With r2SCAN+rVV10, we obtain for Y₃Ru₂Hg intermetallic [P-3m1, no. 164] a volume of 21.0 Å³ per atom.

Calculations on CdAsP [I2₁2₁2₁, no. 24] with r2SCAN+rVV10 yield a volume of 23.4 Å³ per atom.

With r2SCAN+rVV10, we obtain for Hf4AlC2 [P63/mmc] a volume of 16.3 Å³ per atom.

With r2SCAN meta-GGA, we obtain for Ga₃AlN₄ (gallium aluminum nitride) [Pmn2₁, no. 31] a volume of 11.1 Å³ per atom.

Calculations on MgZn₃Se₄ (magnesium zinc selenide) [P-43m, no. 215] with r2SCAN meta-GGA yield a volume of 23.6 Å³ per atom.

With r2SCAN meta-GGA, we obtain for Sr2GaIrO6 [C2/m] a volume of 11.9 Å³ per atom.

With r2SCAN+rVV10, we obtain for Ba2Mg(BO3)2 [R-3m] a volume of 12.3 Å³ per atom. Measurements on it find a volume of 12.38 Å³/atom (diffraction).

With r2SCAN meta-GGA, we obtain for Sr₃Pd₃Cd intermetallic [Cmcm, no. 63] a volume of 26.1 Å³ per atom.

With B3LYP, we obtain for Cu₂SiSeS₂ [Imm2, no. 44] a volume of 19.9 Å³ per atom.

Calculations on InGeTe₃ [R-3, no. 148] with rev-vdW-DF2 yield a volume of 31.9 Å³ per atom.

Calculations on double perovskite MnCoSm₂O₆ with r2SCAN+U yield a volume of 11.4 Å³ per atom.

With optB86b-vdW, we obtain for Ba₃IrAu intermetallic [R3, no. 146] a volume of 33.3 Å³ per atom.